[TPSSh] Ge3NiPt2Ti2Zr (No. 8): calculated energy gap = 1.04 eV
[HSEsol] Ti3Ru3Ni2Al2 (Amm2), (010) surface, 8.3 Å film: calculated energy gap = 0.00 eV
[HSEsol] NbPd, thin film exposing the (100) face, ~9 Å thick, indexed on the ordered crystal's axes: calculated energy gap = 0.00 eV
[HISS] (10-10) Ni7Ti5 surface (No. 164), 12.4 Å slab: calculated energy gap = 0.00 eV
[DFT (r2SCAN)] Au2Ag3, (0001) film, about 12 Å thick ({111} on the underlying cubic axes), with Li for the outermost Ag: calculated energy gap = 0.00 eV
[DFT (PBEsol)] (110) AgBi3Br2O4 surface (No. 38), 5.9 Å slab: calculated energy gap = 1.97 eV
[PBEsol+DMFT] Cl3CrFTl2 (No. 71): calculated energy gap = 1.56 eV
[hybrid DFT (HSE06)] As2IrLaRh (No. 129): calculated energy gap = 0.00 eV
[hybrid DFT (HSE06)] Al12Cr, thin film exposing the (001) face, ca. 8 Å thick: calculated energy gap = 0.00 eV
[r²SCAN+SOC] (010) MoTa2Ti surface (No. 71), 6.9 Å slab: calculated energy gap = 0.00 eV
[PBEsol+D3(BJ)] CuGa2AsSe2 (Cmc21) (remark: doubtful: the gap is so narrow that the bands may be crossed or inverted): calculated energy gap = 0.09 eV
[HISS] LaCoGe2 (Cmcm), (001) surface, 8.4 Å film: calculated energy gap = 0.00 eV
[hybrid DFT (HSE06)] (100) Ag2MgPt5 surface (No. 139), 3.9 Å slab: calculated energy gap = 0.00 eV
[DFT (r2SCAN)] TaNb3Ir2Al6 (P3m1): calculated energy gap = 0.00 eV
[hybrid DFT (HSE06)] ScZrTi2P2 (I4mm): calculated energy gap = 0.00 eV
[DFT (PBEsol)] titanium orthosilicate (TiSiO4) (No. 113), (001) surface plane, 17.1 Å slab: calculated energy gap = 1.53 eV
[DFT (r2SCAN)] ScPd, (110) film, about 9 Å thick, with Hf for the outermost Sc: calculated energy gap = 0.00 eV
[hybrid DFT (HSE06)] (010) CoNbP surface (No. 62), 5.4 Å slab: calculated energy gap = 0.00 eV
[hybrid DFT (HSE06)] Mo2AsP (Pmc21): calculated energy gap = 0.00 eV
[hybrid DFT (HSE06)] ordered Ge0.75Si0.25 (No. 11): calculated energy gap = 0.76 eV
[hybrid DFT (HSE06)] (001) Al2V5 surface (No. 12), 6.6 Å slab: calculated energy gap = 0.00 eV
[DFT (r2SCAN)] LiTaO2 (P63/mmc), (11-20) surface, 4.3 Å film (remark: doubtful: the gap is so narrow that the bands may be crossed or inverted): calculated energy gap = 0.12 eV
[hybrid DFT (HSE06)] Ti2Mo3 (R-3m): calculated energy gap = 0.00 eV
[hybrid DFT (HSE06)] Ba2IrO4 (I4/mmm), (100) surface, 6.0 Å film: calculated energy gap = 0.00 eV [experimental value: Ba2IrO4 (I4/mmm): band gap = 0.11 eV (film, 295 K, optical absorption edge)]